When TiSiCSn (R3m) is calculated with SCAN, the magnetic moment is 0.13 Bohr magnetons per atom.
When Mn2ZnCuIn8 (P422) is calculated with DFT-PBE, the electronic density of states near the Fermi level (within about 0.4 eV) is 0.564 states/eV per atom, the spin polarization ratio near the Fermi energy is -1.29 % and the highest spin magnetic moment among all atomic sites is 3.079 μ_B.
We ran DFT-PBE on Pb3ZrTi2O9 (lead zirconium titanium oxide) (Pm) and found that its theoretical E_g is 1.94 eV.
We ran PET-OMAD-S (machine-learned potential) on TiVC2 (titanium vanadium carbide) (R-3m) (under +1.12% shear between [1-100] and [0001]) and found that its strain-induced change in total energy is 0.695 meV atom⁻¹ and its shear stress component is 2.171 GPa.
We ran PBE+SOC on Rh and found that its volume is 14.1 A^3/atom. Experimentally, it has a volume of 13.75 Å³/atom (diffraction).
We ran DFT-PBEsol on Si2CO6 (C222) (under an applied pressure of 7.5 GPa) (remark: doubtful) and found that its harmonic average of the effective mass of holes over crystal directions is 2.215 m_0.
We ran DFT-r2SCAN on RuPdGeSi (P21) and found that its electronic density of states near the Fermi level (within about 0.2 eV) is 0.132 states/eV per atom.
When thortveitite-type In2Si2O7 (uniaxial strain ε = -1.2% along [100]) is calculated with DFT-PBEsol, the a is 6.554 angstrom, the unit-cell edge length b is 8.691 angstrom, the c is 4.751 angstrom, the mass per unit volume is 5.000 g/cm³, the avg. NN distance r_NN is 1.723 angstrom and the shortest bond length from Si to its first coordination sphere is 1.616 angstrom. Measurements on In2Si2O7 (C2/m) find a = 6.626, b = 8.604, c = 4.707 Å (single crystal, 300 K, single-crystal X-ray diffraction, on the paper's own axes). Measurements on unstrained In2Si2O7 (C2/m) find a density of 5112 kg/m³, or 5.112 g/cm³.
We ran DFT-PBEsol on MnS2 (manganese sulfide) (Pnma) (+1.6% equibiaxial strain in (001)) and found that its magnetic moment is 0.00 Bohr magnetons per atom.
When the Co-Cu compound CoCu (Pmm2) (+0.75% equibiaxial strain in (001)) is calculated with DFT-PBEsol, the electronic density of states near the Fermi level (within about 0.2 eV) is 1.090 states/eV per atom, the spin polarization ratio near the Fermi energy is -68.40 %, the highest spin magnetic moment among all atomic sites is 1.608 μ_B, the strain-induced change in total energy is 1.036 meV atom⁻¹ and the average in-plane normal stress (+ tensile, − compressive) is 2.552 GPa.
When MnSnSe3 (manganese tin selenide) (R3) (alternating spin-up and spin-down (0001) planes) is calculated with DFT-r2SCAN, the magnetic moment is 0.16 Bohr magnetons per atom.
We ran optB86b-vdW on Ca4NSbBr2 (I-4m2) (at 4 GPa) and found that its average electron effective mass is 0.36 m_0.
When Zn2SeTe (P3m1) is calculated with PET-MAD-S 1.6 (machine-learned potential), the G_H is 26.14 GPa, the modulus of elasticity (Hill average) is 67.29 GPa, the C11 is 88.51 GPa, the C12 is 36.70 GPa, the C13 is 29.19 GPa and the C33 is 107.4 GPa.
We ran PET-OMAD-S (machine-learned potential) on ZrSi5Ge5C (Cm) and found that its volume is 20.1 A^3/atom.
We ran DFT-PBE on MgInAlO4 (R3m) and found that its a is 3.316 angstrom, its c is 25.40 angstrom, its mass per unit volume is 4.739 g/cm³, its avg. NN distance r_NN is 1.960 angstrom, its shortest bond length from Al to its first coordination sphere is 1.871 angstrom and its maximum distance from Al to its first-shell neighbors is 1.915 angstrom.
We ran PBE+D3(BJ) on W3MoTe8 (tungsten molybdenum telluride) (Pm) and found that its shortest bond length from Te to its first coordination sphere is 2.698 angstrom and its maximum distance from Te to its first-shell neighbors is 2.810 angstrom.
When ScTaO4 (Cmc21) is calculated with SevenNet-l3i5 (machine-learned potential), the volume is 13.1 A^3/atom.
We ran DFT-PBE on Na4AgCl5 (Immm) and found that its a is 4.022 angstrom, its unit-cell edge length b is 5.664 angstrom, its c is 19.98 angstrom, its mass per unit volume is 2.752 g/cm³, its avg. NN distance r_NN is 2.822 angstrom and its shortest bond length from Na to its first coordination sphere is 2.816 angstrom.
When ZnGeSi2P4 (I-4) is calculated with DFT-PBE, the electronic density of states near the Fermi level (within about 0.2 eV) is 0.231 states/eV per atom.
When La2ZnSnO6 (lanthanum zinc tin oxide) (P4/mmm) is calculated with SevenNet-l3i5 (machine-learned potential), the volume is 13.3 A^3/atom.
When Ge2CO6 (C222) is calculated with DFT-PBEsol, the lowest Γ-point phonon frequency excluding acoustic modes (imaginary reported as negative) is -175.2 cm⁻¹.
We ran GFN1-xTB (tight binding) on Pb5STe4 (I4/mmm) and found that its C44 is 12.72 GPa and its Poisson's ratio (Hill) is 0.298.
We ran DFT-PBEsol on ZrSi2O6 (C222) and found that its average electron effective mass is 0.62 m_0.
When wurtzite HgTe (P63mc) (relaxed from Cmc2_1) is calculated with DFT-PBEsol, the bulk elastic modulus is 42 GPa. In the lab, HgTe (zincblende, F-43m) shows a bulk modulus of 43 GPa.